DFT results

1. MnCo3 (P-6m2, No. 187): PET-OMat-S (machine-learned potential) ΔH_f 0.04 eV atom⁻¹
2. La2Pd4GeAs3 (P-4m2, No. 115), neutral As self-interstitial, 30-site supercell: PBEsol density of states within about 0.4 eV of the Fermi energy 0.405 states/eV per atom
3. Cs2CaClI3 (Immm), (010) surface, 12.1 Å film: SG4 (remark: doubtful: it includes the strain energy of another functional's geometry) surface energy σ 0.10 J/m²
4. Ti3Pt2NiGe3 (Imm2, No. 44), (010) facet, film thickness 12.3 Å: r2SCAN average nearest-neighbor distance 2.449 angstrom, height difference between the highest and lowest nuclei in the film 10.29 angstrom, separation of the closest pair of atoms 2.346 angstrom
5. HfTa3V4C8 (Pm, No. 6): HISS density of states within about 0.4 eV of the Fermi energy 0.303 states/eV per atom
6. InBiS (C2/m): r2SCAN+D3(BJ) ΔH_f -0.47 eV atom⁻¹
7. YAlN2 (Pna21, No. 33), (010) facet, film thickness 7.0 Å: optB88-vdW ionization energy 4.21 eV
8. Bi3SbO2S4 (Cm, No. 8): GW (G₀W₀@r2SCAN) median optical transition energy 4.449 eV
9. tungsten dinitride (WN2) (P6422, No. 181): LDA calculated smallest direct gap 0.923 eV
10. Sr4GeTeI2 (P2/m, No. 10), neutral antisite I on the Te sublattice, relative to the pure elements, supercell of 32 atoms: PBEsol defect formation enthalpy ΔH_f 0.59 eV
11. Mg3Y3Pd2Au (P-62m), (10-10) surface, 12.9 Å film: mBEEF workfunction 3.27 eV
12. ordered Cd0.6Mg0.4S0.8Se0.2 (Imm2, No. 44): PBEsol ΔH_f -0.87 eV atom⁻¹
13. Cu2HgGeS2Se2 (C2, No. 5), Bi substituting for Se, site fraction 1/8: r2SCAN energy of substitution 1.60 eV
14. Ni3In (Pm-3m), Ga substituting for In, 1 in 8: OFR2 density of states within about 0.4 eV of the Fermi energy 0.940 states/eV per atom, spin polarization ratio near the Fermi energy -33.80 %, net spin magnetisation per cell 6.244 μB, largest atomic spin magnetic moment 0.307 μB
15. SrCu2Al3 (Cmcm, No. 63): optB88-vdW density of states within about 0.4 eV of the Fermi energy 0.247 states/eV per atom
16. IrAuSn4 (P4/mmm, No. 123), (101) facet, film thickness 15.0 Å: OFR2 workfunction 4.15 eV
17. Co8CN3 (C2/m): r2SCAN density of states within about 0.4 eV of the Fermi energy 0.866 states/eV per atom, ΔH_mix relative to Co2N (Pnnm) and Co2C (Pnnm) -7.523 meV atom⁻¹
18. CaYSn2 (P4/mmm, No. 123): HSE06 K_0 50 GPa
19. Co4InS8 (F-43m), (001) surface, 9.6 Å film: r2SCAN density of states within about 0.2 eV of the Fermi energy 0.477 states/eV per atom
20. Na2Li3SbO5 (Cm): HSE06 theoretical density 3.621 g/cm3, average nearest-neighbor distance 2.022 angstrom, lattice constant a 10.15 angstrom, cell parameter along the b axis 4.108 angstrom, c lattice constant 6.234 angstrom, β angle of the conventional unit cell 108.7 degrees
21. MgScAu4Al2 (R-3m, No. 166), neutral Au vacancy (next to 4 Al, 6 Au, 1 Mg and 3 Sc), 32-site supercell: r2SCAN density of states within about 0.4 eV of the Fermi energy 0.356 states/eV per atom
22. ZrMo4 (I4/m, No. 87), (100) facet, film thickness 10.7 Å: HSEsol density of states within about 0.2 eV of the Fermi energy 0.655 states/eV per atom
23. La3Pt4Ge2 (C2/m, No. 12): PET-OMat-S (machine-learned potential) average volume per atom 22.9 A^3/atom
24. MnVCrWO8 (Cmm2, No. 35): PBEsol+DMFT largest local d moment surviving at long times in the paramagnet 4.601 μB, largest instantaneous d-shell magnetic moment 4.646 μB
25. La2Cu3Ga6 (P-62m), (10-10) surface, 6.6 Å film: r2SCAN density of states within about 0.2 eV of the Fermi energy 0.716 states/eV per atom
26. 2Ha-tantalum diselenide, Hf substituting for Ta, site fraction 1/8: HSE06+D3(BJ) energy of substitution -1.07 eV
27. CsAlCl4 (Pnma), Te substituting for Cl (site 1 of 3), 1 in 32: r2SCAN+D3(BJ)-ATM energy of substitution 3.54 eV
28. MgCuP (P63mc, No. 186), (11-20) facet, film thickness 11.8 Å: r2SCAN+D3(BJ)-ATM conduction band minimum below the vacuum level 2.81 eV
29. Ru5Co3 (P3m1): PBEsol transverse elastic wave velocity in the polycrystal 3.798 km s⁻¹, Debye temperature derived from elastic moduli 544.5 K
30. Ca2MgNi2 (Immm), (100) surface, 10.3 Å film: vdW-DF-cx (remark: doubtful) density of states within about 0.2 eV of the Fermi energy 0.518 states/eV per atom
31. palladium diselenide (PdSe2) (P21/c, No. 14), Te substituting for Se, x_Te = 12.5%: HSE06 calculated width of the largest electronic gap close to E_F 0.926 eV, calculated electronic gap between occupied and empty levels 0.926 eV [experiment: undoped PdSe2 (layered pentagonal, Pbca): band gap 0.5 eV (optical transmission and reflection)]
32. YNbN2 (Pnma, No. 62), neutral N vacancy (next to 3 Nb and 3 Y), 32-site supercell: PBEsol density of states within about 0.4 eV of the Fermi energy 0.329 states/eV per atom